{"compound": "GeSi2N4", "space_group": "P21/m", "system": "-0.5% biaxial strain in the (100) plane", "method": "GFN1-xTB (tight binding)", "total energy per atom referenced to zero strain [meV/atom]": 0.588, "⟨σ∥⟩ (tension positive) [GPa]": -1.596}
{"compound": "hafnium zirconium oxide HfZrO4", "space_group": "I4_1/a, tetragonal", "method": "DFT (PBE)", "remark": "doubtful: it includes the strain energy of another functional's geometry", "total-energy difference E − E_R-3m [meV/atom]": -33.59}
{"compound": "Li5GaN2Te", "space_group": "P4/mmm, tetragonal", "method": "PET-OMat-S (machine-learned potential)", "softest optical mode frequency at q = 0 (negative if unstable) [1/cm]": 62.36}
{"compound": "indium silver oxide InAg3O2", "space_group": "R-3m, rhombohedral", "method": "SevenNet-0 (machine-learned potential)", "B0 [GPa]": 55}
{"compound": "iron telluride FeTe2", "space_group": "P-3m1, trigonal", "method": "rev-vdW-DF2", "average DOS within approximately ±0.2 eV of the Fermi level [states/eV per atom]": 1.156, "mean Fermi velocity ⟨vF⟩ [10⁵ m/s]": 2.583, "spin polarisation in the vicinity of the Fermi level [%]": -62.57, "maximum spin magnetic moment on a single atom [Bohr magnetons]": 1.060, "total-energy difference E − E_Pnnm [meV/atom]": 135.1}
{"compound": "tetragonal Sr2MgWO6", "system": "at a pressure of 20 GPa", "method": "DFT (PBE)", "remark": "doubtful", "softest optical mode frequency at q = 0 (negative if unstable) [1/cm]": 77.39}
{"compound": "SnGeO4", "space_group": "Cmmm", "system": "-1.5% uniaxial strain along [001]", "method": "HSEsol", "calculated Eg (direct) [eV]": 2.864}
{"compound": "spinel Co3S4", "method": "DFT (PBE)", "volume per atom [Å3/atom]": 14, "observed": "volume = 14.84 Å³/atom (diffraction)"}
{"compound": "Cd3SeTe2", "space_group": "Cm, monoclinic", "system": "+0.5% uniaxial deformation along [001]", "method": "DFT (PBEsol)", "lattice parameter along the a axis [Å]": 14.89, "length of lattice vector b [Å]": 4.496, "c lattice constant [Å]": 12.73, "mass density [g/cm^3]": 5.782, "⟨dNN⟩ [Å]": 2.725, "shortest Se–neighbor distance in the first coordination shell [Å]": 2.643}
{"compound": "In3GaSe3S", "system": "atomically thin sheet, biaxial strain ε∥ = -2.4%", "method": "MACE-MPA-0 (machine-learned potential)", "total energy per atom referenced to zero strain [meV/atom]": 10.19, "avg. in-plane σ2D (tension > 0) [N/m]": -2.080}
{"compound": "Na2Zn2SiSe", "space_group": "P4mm, tetragonal", "method": "DFT (PBEsol)", "remark": "doubtful: the gap is so narrow that the bands may be inverted", "electron effective mass [m0]": 0.12}
{"compound": "MoRu2Al", "space_group": "Fm-3m", "system": "at 3 GPa", "method": "r²SCAN+rVV10", "volume per atom [Å3/atom]": 14}
{"compound": "alpha-GeTe", "system": "-1.5% equibiaxial strain in (0001)", "method": "HSE06@PBE", "calculated energy band gap [eV]": 0.4, "observed": "unstrained GeTe (R3m): optical gap = 0.8 eV (crystalline, approximate absorption edge, probably Burstein-shifted above the true gap)"}
{"compound": "lithium calcium cobalt fluoride Li2CaCoF7", "space_group": "Ima2, orthorhombic", "method": "PBE+U", "volume per atom [Å3/atom]": 12}
{"compound": "osmium ruthenium boride OsRuB4", "space_group": "Pmm2, orthorhombic", "system": "-1% equibiaxial strain in (001)", "method": "rev-vdW-DF2", "average DOS within approximately ±0.2 eV of the Fermi level [states/eV per atom]": 0.214}
{"compound": "cubic perovskite SrSnO3", "method": "PW91", "softest optical mode frequency at q = 0 (negative if unstable) [1/cm]": 46.84}
{"compound": "titanium nitride TiN", "system": "cell parameters taken from ZrN", "method": "PW91", "average DOS within approximately ±0.2 eV of the Fermi level [states/eV per atom]": 0.616, "mean Fermi velocity ⟨vF⟩ [10⁵ m/s]": 5.232}
{"compound": "IrO2", "space_group": "Pa-3", "method": "DFT (PBEsol)", "average DOS within approximately ±0.4 eV of the Fermi level [states/eV per atom]": 0.612, "Hill shear modulus [GPa]": 153.6, "Young's modulus (Voigt–Reuss–Hill average) [GPa]": 398.4, "elastic tensor component C11 [GPa]": 499.2, "elastic tensor component C12 [GPa]": 241.9, "elastic tensor component C44 [GPa]": 172.8}
{"compound": "GaSbSe2Te", "system": "atomically thin sheet, biaxial strain ε∥ = +3%", "method": "DFT (PBE)", "remark": "without LO-TO splitting", "highest Γ-point phonon frequency [1/cm]": 195}
{"compound": "cubic Laves phase LaAl2", "space_group": "Fd-3m, cubic", "system": "at a pressure of 6 GPa", "method": "PET-OMAD-S (machine-learned potential)", "volume per atom [Å3/atom]": 20}
{"compound": "La2GeBr2", "system": "atomically thin sheet, biaxial strain ε∥ = +1.6%", "method": "DFT (PBEsol)", "total energy per atom referenced to zero strain [meV/atom]": 3.677, "avg. in-plane σ2D (tension > 0) [N/m]": 1.138}
{"compound": "yttrium chloride YCl3", "system": "atomically thin sheet, biaxial strain ε∥ = +1.5%", "method": "DFT (PBEsol)", "electron affinity [eV]": 3.2}
{"compound": "cadmium tin bromide CdSnBr6", "system": "atomically thin sheet, cell parameters taken from ZnSnBr6", "method": "LDA+U", "remark": "doubtful", "electron effective mass [m0]": 0.79}
{"compound": "cadmium copper oxide CdCuO2", "space_group": "Pmc2_1, orthorhombic", "method": "PET-OMat-S (machine-learned potential)", "remark": "doubtful: it relaxed to a cell whose proportions differ from the given one's by over 8%", "softest optical mode frequency at q = 0 (negative if unstable) [1/cm]": 49.67}
{"compound": "ZrGeO4", "space_group": "Cmmm", "system": "at 6 GPa", "method": "PW91", "calculated energy band gap [eV]": 1.4}
{"compound": "indium gallium aluminum phosphide In4GaAlP6", "space_group": "Cm, monoclinic", "method": "DFT (PBE)", "formation energy from the elements [eV per atom]": -0.3}
{"compound": "GeGaSbSe4", "space_group": "I-4m2, tetragonal", "method": "PET-OMAD-S (machine-learned potential)", "formation energy from the elements [eV per atom]": -0.2}
{"compound": "beta-LiPb", "method": "PET-MAD-S 1.6 (machine-learned potential)", "volume per atom [Å3/atom]": 22, "observed": "volume = 21.84 Å³/atom (diffraction)"}
{"compound": "AlB3N2As2", "space_group": "P3m1, trigonal", "method": "SevenNet-0 (machine-learned potential)", "remark": "without LO-TO splitting", "highest Γ-point phonon frequency [1/cm]": 931}
{"compound": "B6N5P", "space_group": "Cm, monoclinic", "system": "-2% equibiaxial strain in (010)", "method": "r²SCAN+D3(BJ)-ATM", "electron effective mass [m0]": 0.42}
{"compound": "Mg3SSeTe", "space_group": "Imm2, orthorhombic", "method": "MACE-MPA-0 (machine-learned potential)", "formation energy from the elements [eV per atom]": -1.2}
{"compound": "strontium hafnium titanium oxide Sr2HfTiO6", "space_group": "P4/mmm, tetragonal", "system": "+3% [100] uniaxial strain, lateral dimensions fixed", "method": "DFT (PBEsol)", "direction-averaged hole mass mh (harmonic mean) [m0]": 1.253, "total energy per atom referenced to zero strain [meV/atom]": 10.52, "longitudinal stress in uniaxial tension (+) or compression (−) [GPa]": 8.907}